DFT results

MgZnPI (P3m1), at 8 GPa / PBEsol (remark: doubtful) / direction-averaged optical dielectric constant: 7.791 / n∞ (orientational average): 2.791
WMoO₆, nanosheet / LDA (remark: doubtful) / IP: 9.02 eV
CdSnSe₂ (P4mm) / rev-vdW-DF2 / formation enthalpy: -0.25 eV/atom
Pb₂NbZrO₆ (P4/mmm) / PBE (remark: without LO-TO splitting) / highest-frequency Γ mode without LO–TO splitting: 641 cm-1
2H-Si, +2.4% strain applied along the [0001] axis / GFN1-xTB (tight binding) / electron effective mass m*: 0.55 m₀ [experimental value: unstrained Si (Fd-3m): electron mass = 0.26 mₑ (a conductivity mass)]
BiCl3, sheet / revPBE / electron affinity: 4.28 eV
La₂ScRuO₆ (Fm-3m) / PBEsol / net magnetization: 0.09 μ_B/atom
MgCr₄S₈ (R3m) / PBE / mean atomic volume: 18.3 Å3/atom
ReFePt₂ (Pmmm) / PBE (remark: not the ground state) / net magnetization: 0.00 μ_B/atom
Ag₂InGe (Fm-3m) / PBE / calculated bandgap energy: 0.00 eV
Ni2GaSb (Pmn21) / vdW-DF-cx / calculated bandgap energy: 0.00 eV
TiMoN₂ (P-3m1), +3% strain applied along the [1-100] axis / PBE / mean atomic volume: 10.1 Å3/atom
PdNi (R-3m) / AM05 / net magnetization: 0.51 μ_B/atom
WS₃ (P-42₁m) / PBE+D3(BJ) / mean atomic volume: 30.0 Å3/atom
MgPbZr2S6 (Pmm2) / PBEsol / mean atomic volume: 27.1 Å3/atom
MoReSe4 (P-6m2) / rev-vdW-DF2 / mean atomic volume: 20.3 Å3/atom